DFT results

| Formula | Symmetry | System | Theory | Remark | Result | experiment |
|---|---|---|---|---|---|---|
| Ti4C2GeAl | P-6m2 | - | HSE06 | - | computed energy gap 0.00 eV | - |
| TiTaMo2 | Fm-3m | - | r2SCAN | - | cell volume per atom 16.2 Å3/atom | - |
| CoIrNi2Cu8 | I4/mmm | - | PBEsol | doubtful | spin polarization near E_F -21.88 % | - |
| AgHfZn4 | P6/mmm | on the lattice of MgHfZn4 | PBEsol | - | DOS within ~0.2 eV of E_F 0.395 states/eV per atom; isotropically averaged Drude plasma energy 5.578 eV; Drude plasma frequency for light polarized in the basal plane 4.988 eV; Drude plasma frequency for light polarized along c 6.602 eV; direction-averaged ρλ 11.73 10⁻¹⁶ Ω m²; in-plane ρ_0 × λ (⊥ c) 14.00 10⁻¹⁶ Ω m² | - |
| Cs2VI3F | Immm | - | PBEsol | - | cell volume per atom 34.9 Å3/atom | - |
| Ga2AlP2As | Cm | +1.6% strain along the [100] axis, no transverse cell relaxation | r2SCAN | without LO-TO splitting | top zone-centre optical mode 427 cm⁻¹ | - |
| Mg2Hg4Se5S | Cm | (100) plane strained biaxially by +1.5% | PBEsol | - | E_strained − E_unstrained 2.528 meV per atom; mean in-plane stress (negative in compression) 0.995 GPa | - |
| BaScSiF | P4/nmm | - | PBEsol | - | C33 49.55 GPa; C44 22.38 GPa; VRH Poisson's ratio 0.274; v_L (polycrystal) 4.393 km s⁻¹; aggregate shear-wave velocity V_S 2.450 km s⁻¹; Debye temperature (elastic) 280.6 K | - |
| zinc-blende BP | F-43m | -1% uniaxial strain along [110] | WC | - | cell volume per atom 11.5 Å3/atom | unstrained BP (F-43m): volume = 11.68 Å³/atom (diffraction) |
| Pb4SnS3Te2 | Imm2 | - | r2SCAN | doubtful: the cells may differ in a second way, such as a distortion that only some of them made, so their differences needn't come from the stated change | crystallographic density D_x 7.293 g cm⁻³; mean nearest-neighbor separation 3.004 Å; unit-cell edge length c 21.82 Å; average nearest-neighbor distance around Te (CN = 6) 3.172 Å | - |
| GaAsTe2 | R-3m | - | PET-OMat-S (machine-learned potential) | - | G_H 25.79 GPa; VRH Young's modulus 65.13 GPa; C11 86.44 GPa; C12 24.74 GPa; C13 35.11 GPa; C33 54.78 GPa | - |
| Cd3HgZn2Te6 | Cm | - | r2SCAN | - | computed lowest direct bandgap 0.898 eV | - |
| Mo3Co | Pm-3n | - | PBEsol+DMFT | - | largest screened d-shell local moment in the paramagnetic phase 0.524 μ_B; largest instantaneous d-shell magnetic moment 1.768 μ_B; m*/m_band 1.440 | - |
| InAl3P3As | P3m1 | - | HSE06 | - | enthalpy of formation -0.58 eV/atom | - |
| MgRuIrGa | F-43m | with the lattice vectors of MgRuIrSn | r2SCAN | - | mean nearest-neighbor separation 2.723 Å; ⟨d_NN⟩ (Ga site, 8-fold coordination) 2.723 Å | - |
| Ca4SeS5 | Cm | - | r2SCAN | - | cell volume per atom 23.0 Å3/atom | - |